{"formula": "Bi3S3SbTe3", "case": "ultrathin sheet", "xc": "HSE06@PBE", "theoretical largest energy gap near the Fermi level [eV]": 1.284, "theoretical E_gap (HOMO-LUMO) [eV]": 1.284}
{"formula": "Mg3ZnO4 (magnesium zinc oxide)", "sg": "Cmmm", "case": "neutral vacancy on the Zn sublattice (V_Zn), simulation box of 32 atoms", "xc": "r²SCAN", "theoretical largest energy gap near the Fermi level [eV]": 4.292, "theoretical E_gap (HOMO-LUMO) [eV]": 0.000}
{"formula": "Al2AsP", "sg": "R3m", "case": "In substituting for Al (In_Al) (next to 1 As and 3 P), site fraction 1/14", "xc": "MS2", "theoretical largest energy gap near the Fermi level [eV]": 1.809, "theoretical E_gap (HOMO-LUMO) [eV]": 1.809}
{"formula": "BeZnO2 (beryllium zinc oxide)", "sg": "P3m1", "case": "Bi substituting for Zn (Bi_Zn) (site 1 of 3), site fraction 1/12", "xc": "HSE06", "theoretical largest energy gap near the Fermi level [eV]": 2.618, "theoretical E_gap (HOMO-LUMO) [eV]": 0.000}
{"formula": "AlBP2", "sg": "Pm", "case": "Si substituting for P (Si_P) (site 2 of 6), site fraction 1/12", "xc": "PBE", "theoretical largest energy gap near the Fermi level [eV]": 0.499, "theoretical E_gap (HOMO-LUMO) [eV]": 0.000}
{"formula": "In2GaN3 (indium gallium nitride)", "sg": "Imm2", "case": "neutral H in an interstitial position (H_i), simulation box of 30 atoms", "xc": "LDA", "theoretical largest energy gap near the Fermi level [eV]": 0.207, "theoretical E_gap (HOMO-LUMO) [eV]": 0.000}
{"formula": "HfZrO4 (HZO)", "sg": "P-4m2", "case": "neutral vacancy on the O sublattice (V_O) (10-fold site), 48-atom supercell at +2.4% (001) epitaxial strain", "xc": "HSE06@PBE", "theoretical largest energy gap near the Fermi level [eV]": 3.446, "theoretical E_gap (HOMO-LUMO) [eV]": 1.975}
{"formula": "InAlP2", "sg": "Pmc21", "observed": "In0.5Al0.5P (zincblende random alloy, F-43m): smallest direct gap = 2.6 eV (film, low-temperature optical absorption)", "xc": "PBEsol", "theoretical largest energy gap near the Fermi level [eV]": 1.410, "theoretical E_gap (HOMO-LUMO) [eV]": 1.410}
{"formula": "Hf4ZrSe10 (hafnium zirconium selenide)", "sg": "P-3m1", "xc": "r²SCAN", "theoretical largest energy gap near the Fermi level [eV]": 0.692, "theoretical E_gap (HOMO-LUMO) [eV]": 0.692}
{"formula": "Ba2HfZrO6 (barium hafnium zirconium oxide)", "sg": "P4/mmm", "case": "neutral vacancy on the O sublattice (V_O) (next to 2 Hf), simulation box of 30 atoms", "xc": "HSE06", "theoretical largest energy gap near the Fermi level [eV]": 3.368, "theoretical E_gap (HOMO-LUMO) [eV]": 1.013}
{"formula": "MgF2", "sg": "Imma", "case": "neutral F vacancy (3-fold site), 24-atom cell", "observed": "undoped MgF2 (P42/mnm): optical gap = 11.8 eV (single crystal)", "xc": "LDA", "theoretical largest energy gap near the Fermi level [eV]": 4.797, "theoretical E_gap (HOMO-LUMO) [eV]": 0.246}
{"formula": "Ga4SSe3", "sg": "P3m1", "case": "neutral vacancy on the S sublattice (V_S), simulation box of 32 atoms", "xc": "HSE06@PBE", "remark": "doubtful", "theoretical largest energy gap near the Fermi level [eV]": 0.714}
{"formula": "TlInS2-II", "sg": "R-3m", "case": "neutral In-on-Tl antisite, 28-atom cell", "observed": "undoped TlInS2 (monoclinic layered, C2/c): band gap = 2.23 eV (300 K, optical measurements)", "xc": "HSE06@PBE", "theoretical largest energy gap near the Fermi level [eV]": 0.929, "theoretical E_gap (HOMO-LUMO) [eV]": 0.929}
{"formula": "CsCl-type potassium bromide", "case": "neutral H in an interstitial position (H_i), simulation box of 32 atoms", "observed": "undoped KBr (Fm-3m): band gap = 7.4 eV", "xc": "r²SCAN", "theoretical largest energy gap near the Fermi level [eV]": 2.454, "theoretical E_gap (HOMO-LUMO) [eV]": 2.454}
{"formula": "Mo4S3Se5", "sg": "P3m1", "xc": "r²SCAN+rVV10", "theoretical largest energy gap near the Fermi level [eV]": 0.684, "theoretical E_gap (HOMO-LUMO) [eV]": 0.684}
{"formula": "K2PtH4", "sg": "I4/mmm, tetragonal", "case": "Rb substituting for K, 1 in 8", "xc": "HSE06@PBE", "theoretical largest energy gap near the Fermi level [eV]": 3.797, "theoretical E_gap (HOMO-LUMO) [eV]": 3.797}
{"formula": "Bi2GeTe4", "sg": "R-3m", "observed": "band gap = 0.18 eV", "xc": "r²SCAN+rVV10", "theoretical largest energy gap near the Fermi level [eV]": 0.726, "theoretical E_gap (HOMO-LUMO) [eV]": 0.726}
{"formula": "InGaS2 (indium gallium sulfide)", "sg": "P-6m2", "xc": "LDA", "theoretical largest energy gap near the Fermi level [eV]": 0.833, "theoretical E_gap (HOMO-LUMO) [eV]": 0.833}
{"formula": "rock-salt sodium fluoride", "case": "Li substituting for Na (Li_Na), site fraction 1/16", "observed": "undoped NaF (Fm-3m): band gap = 11.5 eV (approximate)", "xc": "LAK", "theoretical largest energy gap near the Fermi level [eV]": 6.987, "theoretical E_gap (HOMO-LUMO) [eV]": 6.987}
{"formula": "In5GaAlN7 (indium gallium aluminum nitride)", "sg": "Cm", "xc": "HSEsol", "theoretical largest energy gap near the Fermi level [eV]": 0.838, "theoretical E_gap (HOMO-LUMO) [eV]": 0.838}
{"formula": "AlGa7N2P6", "sg": "R3m", "xc": "HSE06+D3(BJ)-ATM", "theoretical largest energy gap near the Fermi level [eV]": 0.254, "theoretical E_gap (HOMO-LUMO) [eV]": 0.254}
{"formula": "MgZnO2 (magnesium zinc oxide)", "sg": "P-4m2", "case": "N substituting for O (N_O), site fraction 1/16", "observed": "MgZnO2 (alloy, P63mc): band gap = 4.5 eV (film)", "xc": "HSE06@PBE", "remark": "doubtful", "theoretical largest energy gap near the Fermi level [eV]": 1.905}
{"formula": "Al3As2P", "sg": "P3m1", "case": "neutral Li in an interstitial position (Li_i), simulation box of 24 atoms", "xc": "PBEsol+D3(BJ)", "theoretical largest energy gap near the Fermi level [eV]": 1.227, "theoretical E_gap (HOMO-LUMO) [eV]": 0.000}
{"formula": "Cd5HgS6 (cadmium mercury sulfide)", "sg": "P3m1", "case": "neutral vacancy on the S sublattice (V_S) (site 2 of 6), simulation box of 36 atoms", "xc": "HSE06@PBE", "theoretical largest energy gap near the Fermi level [eV]": 1.759, "theoretical E_gap (HOMO-LUMO) [eV]": 1.759}
{"formula": "Mg4CdS5", "sg": "R3m", "case": "I substituting for S (site 1 of 5), 20% I", "xc": "B3LYP", "remark": "doubtful: the moment doesn't fit the electron count, so bands are partly filled on this k-mesh", "theoretical largest energy gap near the Fermi level [eV]": 1.792, "theoretical E_gap (HOMO-LUMO) [eV]": 0.000, "total spin magnetic moment of the cell [μB]": 0.875, "largest single-site spin moment (m_max) [μB]": 0.085}
{"formula": "BeZnS2", "sg": "P3m1", "case": "P substituting for S (next to 3 Be and 1 Zn), under -3% of biaxial strain in the (0001) plane, 1 in 18", "xc": "PBEsol", "theoretical largest energy gap near the Fermi level [eV]": 2.679, "theoretical E_gap (HOMO-LUMO) [eV]": 0.000}
{"formula": "ZrSiC2", "sg": "P3m1", "xc": "PBEsol", "theoretical largest energy gap near the Fermi level [eV]": 1.062, "theoretical E_gap (HOMO-LUMO) [eV]": 1.062}
{"formula": "Bi2ZrWO8 (bismuth zirconium tungsten oxide)", "sg": "C2", "case": "neutral vacancy on the O sublattice (V_O) (site 1 of 4), simulation box of 24 atoms", "xc": "BLYP", "remark": "doubtful", "theoretical largest energy gap near the Fermi level [eV]": 0.917}
{"formula": "Ge2N4Si", "sg": "Pm", "case": "O substituting for N (O_N) (site 1 of 8), site fraction 1/16", "xc": "LDA", "remark": "doubtful: the moment doesn't fit the electron count, so bands are partly filled on this k-mesh", "theoretical largest energy gap near the Fermi level [eV]": 2.181, "theoretical E_gap (HOMO-LUMO) [eV]": 0.000}
{"formula": "TiSn3S8 (titanium tin sulfide)", "sg": "R-3m", "xc": "HSE06", "theoretical largest energy gap near the Fermi level [eV]": 1.398, "theoretical E_gap (HOMO-LUMO) [eV]": 1.398}
{"formula": "CdZnSeTe", "sg": "Pmm2", "case": "Bi substituting for Se, 12.5% Bi", "xc": "rSCAN", "theoretical largest energy gap near the Fermi level [eV]": 0.792, "theoretical E_gap (HOMO-LUMO) [eV]": 0.000}
{"formula": "K4Ta2Sb2O11N", "sg": "Amm2", "case": "close pair", "xc": "PBEsol", "theoretical largest energy gap near the Fermi level [eV]": 1.160, "theoretical E_gap (HOMO-LUMO) [eV]": 0.000}